Calculated properties

Compound	Symmetry	expt.	Method	Volume [Å³/atom]
Ba₂GaHP₄O₁₄	P1̄, triclinic	volume = 12.57 Å³/atom (295 K, diffraction)	DFT-r2SCAN	12.6
Sr2GdRuO6	P21/c	-	DFT-r2SCAN	13.9
α-Ba₂P₂O₇	-	volume = 16.33 Å³/atom (298 K, diffraction)	DFT-r2SCAN	16.5
Li₂PtF₆	P4₂/mnm, tetragonal	volume = 10.93 Å³/atom (150 K, diffraction)	DFT-r2SCAN	10.8
Ba₃HfTi₂O₉	P3̄m1, trigonal	-	DFT-r2SCAN	13.3
Ba2SnSe2S2	P21/m	-	r2SCAN+rVV10	30.7
Bi2SeS2	R-3m	-	r2SCAN+rVV10	27.1
LaHBr2	P63/mmc	-	r2SCAN+rVV10	25.4
La₂SnO₅	Pnma, orthorhombic	-	DFT-r2SCAN	15.5
huntite-type GdAl₃(BO₃)₄	-	volume = 9.06 Å³/atom (diffraction)	DFT-r2SCAN	9.1
nevskite (BiSe)	-	BiSe (Fm-3m): volume = 26.87 Å³/atom (diffraction)	r2SCAN+rVV10	30.1
La2Ti2O7	P21	volume = 12.65 Å³/atom (diffraction)	DFT-r2SCAN	12.7